[PBEsol] monoclinic Ni6Pt2GeSi3 (space group Pm), neutral Ni vacancy (V_Ni) (site 1 of 6), 24 atoms per supercell: mean outward NN displacement Δr around the defect = -0.030 Å, largest displacement magnitude among host-lattice atoms = 0.114 Å
[PBEsol] Si2CGe (space group P3m1): cell volume per atom = 15.0 Å³/atom
[PBEsol] Mn2P (space group P-62m), S substituting for P (site 2 of 2), 1 in 9: a-axis length = 5.936 Å, c lattice constant = 3.268 Å, ⟨d⟩ from the doped site to its 9 NNs = 2.254 Å, lattice volume change on a per-atom basis = -0.475 %
[MACE-MPA-0 (machine-learned potential)] cubic Ca3NSb (space group Pm-3m), substitutional Te on the Sb site (Te_Sb), 1 out of 7: ΔE_sub = -0.45 eV
[PET-OMAD-S (machine-learned potential)] HfZrN2 (space group P4/mmm), Na substituting for Hf, 1 in 8: ΔE_sub = 2.33 eV
[PBEsol] SrCl2, (010) film, about 13 Å thick: E_vac − E_CBM = 2.50 eV
[PBEsol] (010)-oriented monoclinic NbVO4 surface (space group P2_1/c), 7.1-Å-thick slab: electron work function = 5.22 eV
[PBE] (010)-oriented orthorhombic Ta2O5 surface (space group Pmmn), 13.1-Å-thick slab: ⟨dNN⟩ = 1.933 Å, slab thickness between the outermost nuclei = 11.08 Å, shortest interatomic distance = 1.894 Å
[PBEsol] (10-10)-oriented trigonal AlIn2P3 surface (space group P-3m1), 13.0-Å-thick slab: DOS within ~0.2 eV of EF = 0.262 states/eV per atom
[HSE06] (110)-oriented monoclinic Lu2Si2O7 surface (space group C2/m), 10.6-Å-thick slab: calculated smallest direct gap = 5.770 eV [measured: bulk Lu2Si2O7 (C2/m): optical gap 7.15 eV (10 K, exciton peak in synchrotron VUV luminescence excitation)]
[PET-MAD-S 1.6+D3(BJ) (machine-learned potential)] rhombohedral W4SeS7 (space group R3m): ΔHf = -0.97 eV per atom
[PBE] ZrS2, neutral S-on-Zr antisite defect (S_Zr) in a sheet, 36 atoms per supercell (remark: doubtful): E_vac − E_CBM = 5.05 eV
[PBE+D3(BJ)] trigonal PtS2 (space group P-3m1), isolated sheet, 3-layer: cleavage energy = 0.62 J/m²
[LDA] TiAl4 (space group C2/m), (100) surface, 3.6 Å film: DOS within ~0.2 eV of EF = 1.103 states/eV per atom
[MACE-MPA-0+D3(BJ) (machine-learned potential)] rhombohedral Al2GaYO6 (space group R3): ΔHf = -3.00 eV per atom
[revPBE] (11-20)-oriented trigonal GaInP2 surface (space group P3m1), 8.1-Å-thick slab: E_vac − E_CBM = 3.63 eV
[PW91] H2NiO2 (space group P-3m1): highest spin magnetic moment among all atomic sites = 1.630 Bohr magnetons [measured: ordered moment 2 μB (beta, brucite type, powder, for Ni, neutron diffraction)]
[PBEsol] (001)-oriented monoclinic SnCdO3 surface (space group C2/m), 14.4-Å-thick slab: E_vac − E_CBM = 6.47 eV
[PET-OMat-S (machine-learned potential)] tetragonal CsO2 (space group I4/mmm), substitutional Ba on the Cs site (Ba_Cs), 1 out of 8: ΔE_sub = -2.50 eV
[PBE] ZnCd2SSe2 (space group Cm), neutral Zn vacancy, 30-atom cell, from the pure elements: E_form = 3.46 eV
[PBE] tetragonal ZnMg3O4 (space group P4/mmm), substitutional Cu on the Zn site (Cu_Zn), 1 out of 4: a-axis length = 3.024 Å, c lattice constant = 8.517 Å, ⟨d⟩ from the doped site to its 6 NNs = 2.146 Å, lattice volume change on a per-atom basis = -0.103 %
[r2SCAN] orthorhombic VZrTi2Ge2Si6 (space group C222): cell volume per atom = 14.7 Å³/atom
[PBEsol] tetragonal In7As6Sb (space group I-4m2), neutral In vacancy (V_In) (site 4 of 4), 28 atoms per supercell (remark: doubtful): total spin moment ms of the cell = 0.087 Bohr magnetons, highest spin magnetic moment among all atomic sites = 0.010 Bohr magnetons
[HSE06] (110)-oriented CsCl-type CsI surface (space group Pm-3m), 12.7-Å-thick slab: E_vac − E_CBM = 1.21 eV [measured: CsI (Pm-3m): electron affinity 0.1 eV]
[PBE] body-centered cubic Nb, neutral monovacancy (V_Nb), 32 atoms per supercell: mean outward NN displacement Δr around the defect = -0.138 Å, largest displacement magnitude among host-lattice atoms = 0.138 Å
[PBEsol] orthorhombic BP (space group Imm2), neutral B-on-P antisite defect (B_P), (110) biaxial strain ε = -1.2%, 32-atom cell, P-rich limit: E_form = 3.96 eV
[WC] cubic Na3SI (space group Pm-3m): cell volume per atom = 29.5 Å³/atom
[PW91] trigonal MoNbTaP3 (space group P3m1), neutral interstitial C (C_i), 24-atom simulation cell, +1% equibiaxial strain parallel to (0001): DOS within ~0.4 eV of EF = 0.402 states/eV per atom
[PBEsol] (100)-oriented tetragonal NbTaSe8 surface (space group P422), 17.7-Å-thick slab: ⟨dNN⟩ = 2.570 Å, slab thickness between the outermost nuclei = 15.59 Å, shortest interatomic distance = 2.501 Å
[PET-OMat-S (machine-learned potential)] orthorhombic GaIn2Sc2Y2N7 (space group Imm2): ΔHf = -0.93 eV per atom
[PBE+D3(BJ)] trigonal WNbSe2Te2 (space group P3m1): a-axis length = 3.451 Å, c lattice constant = 13.20 Å
[HSE03] trigonal Zn2Mg3CdSe6 (space group P3m1): calculated bandgap energy = 2.30 eV